{"formula": "Ba2SrIrO6", "sg": "Fm-3m", "xc": "DFT-r2SCAN", "remark": "not the ground state", "total magnetic moment per atom [μ_B/atom]": 0.30}
{"formula": "CuScAsCl", "sg": "R3m", "xc": "DFT (LDA)", "density of states within about 0.2 eV of the Fermi energy [states/eV per atom]": 0.927, "avg. Fermi velocity vF [10⁵ m/s]": 2.353, "largest single-site spin moment (m_max) [Bohr magnetons]": 0.000}
{"formula": "CuGaSe2", "sg": "P6_3/mmc", "xc": "DFT-PBEsol", "remark": "doubtful: the gap is so narrow that the bands may be crossed or inverted", "calculated band-gap energy [eV]": 0.02, "experiment": "CuGaSe2 (chalcopyrite, I-42d): band gap 1.68 eV (300 K)"}
{"formula": "TiVSiGe", "sg": "Pm", "case": "+1.6% biaxial strain in the (010) plane", "xc": "DFT-PBEsol", "cell length a [Å]": 2.845, "lattice constant b [Å]": 3.605, "length of lattice vector c [Å]": 5.737, "density [g/cm3]": 5.777, "mean nearest-neighbor separation [Å]": 2.505, "d_min(Ge–first shell) [Å]": 2.542}
{"formula": "Nb", "sg": "Im-3m", "xc": "DFT-r2SCAN", "bulk modulus B0 [GPa]": 173, "experiment": "bulk modulus 170 GPa"}
{"formula": "HfTi3S8", "sg": "I-42m", "xc": "DFT-r2SCAN", "remark": "doubtful: it includes the strain energy of another functional's geometry", "formation enthalpy [eV per atom]": -1.28}
{"formula": "Sn2C", "sg": "I4_1/amd", "xc": "DFT-PBEsol", "V/N [Å^3/atom]": 17.7}
{"formula": "Na2H3", "sg": "R-3c", "xc": "DFT-r2SCAN", "V/N [Å^3/atom]": 13.5}